{"compound": "La₂YPt₄Ga₃", "space_group": "C222", "system": "neutral Vac_Pt center (site 3 of 3), 30-atom cell", "method": "DFT-PBEsol", "mean radial displacement of the defect's first coordination shell (positive outward) [Å]": -0.012, "maximum displacement of a host atom from its unrelaxed position [Å]": 0.203}
{"compound": "ordered Ba₂SeI₀.₅Br₀.₅", "space_group": "P2/m", "system": "Te_Se center (site 2 of 2), 1 in 8", "method": "DFT-r2SCAN", "ΔE_sub [eV]": 0.72}
{"compound": "wurtzite-derived cadmium germanium nitride", "method": "DFT-HSE06", "calculated band gap Eg [eV]": 2.34}
{"compound": "antimony sulfide", "space_group": "P1̄", "method": "HSE06+D3(BJ)", "calculated widest band gap in the vicinity of the Fermi level [eV]": 2.581, "calculated E_gap (HOMO-LUMO) [eV]": 2.581, "experimental value": "Sb2S3 (stibnite, orthorhombic, Pnma): band gap = 1.71 eV (powder, UV-vis reflectance)"}
{"compound": "ThSe2Cl2", "space_group": "C2/m", "system": "sheet, 3 layers", "method": "rVV10", "electron band mass [m₀]": 1.27}
{"compound": "YbBO3", "space_group": "R-3c", "system": "neutral Yb vacancy, 40-atom cell", "method": "DFT-HSE06", "remark": "4f levels left out; 4f moments left out", "calculated widest band gap in the vicinity of the Fermi level [eV]": 5.902, "calculated E_gap (HOMO-LUMO) [eV]": 0.000, "net spin magnetic moment per cell [μ_B]": 3, "largest local spin magnetic moment μ_spin [μ_B]": 0.349}
{"compound": "Ti₂NiAl₃", "space_group": "P6₃/mmc", "method": "DFT-HSE06", "electronic density of states near the Fermi level (within about 0.4 eV) [states/eV per atom]": 0.321, "spin polarization near EF [%]": -17.52, "largest local spin magnetic moment μ_spin [μ_B]": 1.189}
{"compound": "YScC₃N₆", "space_group": "Cm", "method": "MACE-MPA-0 (machine-learned potential)", "bulk modulus [GPa]": 116}